Compound & Symmetry & Case & Theory & Volume [Å³ per atom] & lab value \\
\hline
VPdAu6 & C2/m & - & r2SCAN & 17.0 & - \\
CdCr2VO6 & R3 & +1% uniaxial strain along [11-20] & r2SCAN & 10.5 & - \\
Y$_{2}$TaNbSn$_{2}$ intermetallic & P$\bar{4}$m2, No. 115 & - & PBEsol & 23.1 & - \\
VTaSiC3 & P3m1 & -1% uniaxial strain along [1-100] & CHGNet 0.3.0 (machine-learned potential) & 12.0 & - \\
ordered SnS$_{0.5}$Se$_{0.5}$Te & No. 3 & - & PBEsol & 30.4 & - \\
Zr$_{6}$WPd intermetallic & I4/mmm, No. 139 & - & AM05 & 20.1 & - \\
BaPbTi2O6 & Pmm2 & - & MACE-MPA-0+D3(BJ) (machine-learned potential) & 12.9 & - \\
FePt$_{2}$Ga intermetallic & I4/mmm, No. 139 & - & LDA & 13.6 & - \\
diindium trioxide & P6$_{3}$mc, No. 186 & pressurized to 12 GPa & CHGNet 0.3.0 (machine-learned potential) & 12.1 & In2O3 (R-3c) at ambient pressure: volume = 12.61 Å³/atom (diffraction) \\
Mg$_{4}$IrPtIn$_{2}$ intermetallic & P$\bar{6}$m2, No. 187 & - & optB88-vdW & 20.0 & - \\
Pb2HgZnSe4 & Pm & - & r2SCAN & 31.8 & - \\
K$_{2}$TeBrCl$_{5}$ & I4mm, No. 107 & uniaxial strain ∥ [100]: -2.4% & PBEsol & 28.6 & - \\
CsPbInBr$_{5}$Cl & P1, No. 1 & - & MACE-MPA-0 (machine-learned potential) & 44.0 & - \\
Ge$_{7}$Si$_{2}$C & R3m, No. 160 & pressurized to 3 GPa & PET-MAD-S 1.6 (machine-learned potential) & 19.2 & - \\
V$_{4}$Mn intermetallic & I4/m, No. 87 & - & r²SCAN+rVV10 & 12.5 & - \\
C$_{20}$H$_{8}$S$_{2}$ & P2$_{1}$/c, No. 14 & pressurized to 3 GPa & rVV10 & 9.3 & C20H8S2 (P21/c) at ambient pressure: volume = 10.75 Å³/atom (173 K, diffraction) \\
HfRhPb intermetallic & Pnma, No. 62 & - & MACE-MPA-0 (machine-learned potential) & 20.8 & - \\
Sc$_{2}$SbS & R$\bar{3}$m, No. 166 & - & vdW-DF3-opt1 & 20.6 & - \\
CsZn4As3 & P4/mmm & - & HSE06 & 23.7 & volume = 23.08 Å³/atom (200 K, diffraction) \\
In$_{3}$GaAl$_{3}$P$_{7}$ (indium gallium aluminum phosphide) & R3m, No. 160 & (0001) biaxial strain, ε = -2% & MACE-MPA-0 (machine-learned potential) & 22.5 & - \\
La$_{4}$SnPTe$_{2}$ & P2/m, No. 10 & - & BEEF-vdW & 33.5 & - \\
BeZnPb$_{2}$As$_{4}$ (beryllium zinc lead arsenide) & I$\bar{4}$2m, No. 121 & - & r2SCAN & 25.1 & - \\
VSn$_{3}$S$_{7}$Te & P3m1, No. 156 & - & rev-vdW-DF2 & 22.7 & - \\
Ag$_{2}$HgSnS$_{2}$Te$_{2}$ & Aem2, No. 39 & - & PBEsol & 28.1 & - \\